Simulation summary

Task: estimate the r2SCAN result for Pb2ZrTiO6 (space group P4/mmm) (at 9 GPa).
Answer: volume 13 Å³/atom

Task: estimate the vdW-DF-cx result for LaYO3 (space group P3m1) (at 7.5 GPa).
Answer: volume 14 Å³/atom

Task: estimate the LDA result for intermetallic SrHfCu10 (space group P6/mmm).
Answer: volume 14 Å³/atom

Q: What does PET-MAD-S 1.6 (machine-learned potential) give for GeSiCSn (space group Cm) (+0.5% uniaxial strain along [001])?
A: The volume is 18 Å³/atom.

Task: estimate the bond-order (force field) result for ordered Cd0.5Zn0.5Te (space group P3m1) (+3% biaxial strain in the (0001) plane).
Answer: volume 32 Å³/atom

Q: What does MACE-MPA-0 (machine-learned potential) give for Ge2CTe6 (space group C222)?
A: The volume is 41 Å³/atom.

Q: What does rigid-ion Morse (force field) give for Mg5Zn2O7 (space group R-3m)?
A: The volume is 9 Å³/atom.

Task: estimate the EAM (force field) result for hcp metallic silver.
Answer: volume 17 Å³/atom
In the lab, it shows a volume of 17.81 Å³/atom (diffraction).